First-principles data

| Formula | Symmetry | Case | experimental value | Theory | Remark | Result |
|---|---|---|---|---|---|---|
| Ti6PdSn | Pm-3 | neutral Ti antisite on the Sn site (Ti_Sn), 32-atom cell, from the pure elements | - | r2SCAN-L | doubtful: it includes the strain energy of another functional's geometry | defect formation energy 1.53 eV |
| Cd4HgTe5 | Cm | neutral H at an interstitial site (H_i), 30-atom cell | undoped Cd4HgTe5 (alloy, F-43m): band gap 1.05 eV (300 K, optical transmission) | GGA-PBEsol | - | calculated largest energy gap near the Fermi level 0.341 eV; calculated highest occupied to lowest unoccupied eigenvalue gap 0.000 eV |
| Ti5P3 | P6_3/mcm | Ta at the Ti position (Ta_Ti) (5-fold site), 1 in 20 | - | vdW-DF-cx | - | electronic density of states near the Fermi level (within about 0.4 eV) 0.838 states/eV per atom |
| Ag2Ga2SSe3 | C2 | (100)-oriented surface, 5.4 Å film | - | HSE | - | electron affinity χ 4.12 eV |
| Al8PAs7 | R3 | neutral interstitial P (P_i), 64-atom cell | - | DFT-LDA | doubtful | total spin magnetic moment of the cell 0.004 Bohr magnetons; maximum spin magnetic moment on a single atom 0.001 Bohr magnetons |
| PtPdNi2Si2 | P4mm | neutral Si antisite on the Pt site (Si_Pt), 24-atom cell, from the pure elements | - | rVV10 | doubtful: it includes the strain energy of another functional's geometry | defect formation energy 2.69 eV |
| Dy2AuAl6Si4 | R-3m | - | - | PBEsol+SOC | not the ground state | electronic density of states near the Fermi level (within about 0.4 eV) 0.888 states/eV per atom; maximum spin magnetic moment on a single atom 4.457 Bohr magnetons; maximum absolute m_orb over all atomic sites 2.779 Bohr magnetons |
| Pb7S3Se4 | C2/m | P at the S position (P_S) (site 1 of 2), 1 in 9 | - | revTPSS | doubtful: it includes the strain energy of another functional's geometry | substitution energy E_sub 1.91 eV |
| Ta4W | I4/m | (100) surface, 3.6 Å film | - | GAM | - | workfunction 4.01 eV |
| MgCd2SSe2 | P3m1 | (11-20) surface, 7.8 Å film | - | GGA-PBEsol | - | IP 5.70 eV |
| InAl3P4 | Cm | (010)-oriented surface, 9.8 Å film | - | DFT-LDA | doubtful: it includes the strain energy of another functional's geometry | specific surface energy 0.90 J/m² |
| PtAu | P6_3/mmc | - | - | DFT-LDA | - | electronic density of states near the Fermi level (within about 0.4 eV) 0.746 states/eV per atom |